First-principles data

Compound  Space group  System  Method  Remark  Result  measured
GaSc3O6  R-3  neutral Sc vacancy (site 1 of 2), 40-atom cell, from the pure elements  PET-OMat-S+D3(BJ) (machine-learned potential)  -  defect formation enthalpy ΔH_f 13.93 eV  -
yttrium niobate  P2/c  -  PW91  doubtful: it includes the strain energy of another functional's geometry  ΔH_f -3.19 eV atom⁻¹  -
MgZnO2  P3m1  Sn substituting for Zn (site 2 of 3), 1 in 9  HSE06@PBE  -  computed largest energy gap near the Fermi level 2.096 eV; computed E_gap (HOMO-LUMO) 2.096 eV  Mg0.5Zn0.5O (alloy): band gap 4.5 eV (film)
wurtzite aluminum arsenide  P63mc  -  DFT (PBEsol)  -  volume 23.5 Å3/atom  AlAs (F-43m): volume 22.67 Å³/atom (diffraction)
HfTaNb4N6  Pm  C substituting for N (next to 1 Hf, 3 Nb and 2 Ta), 1 in 12  MACE-MPA-0 (machine-learned potential)  -  substitution energy 1.54 eV  -
lithium iodide  Fm-3m  (110) facet, 4.2 Å thick  HSE06@PBE  -  computed band gap 4.66 eV  bulk LiI (Fm-3m): band gap 5.9 eV
Cs2Rb2Cl3Br  Pmm2  neutral interstitial Rb, 32-atom supercell at +0.8% (100) epitaxial strain, {110} in tetragonal indexing  PBE+D3  doubtful  total spin moment m_s of the cell 0.000 Bohr magnetons; largest local magnetic moment (spin contribution) 0.000 Bohr magnetons  -
Mn4Fe8CoNi3  I4mm  -  DFT (PBEsol)  -  volume 11.0 Å3/atom  -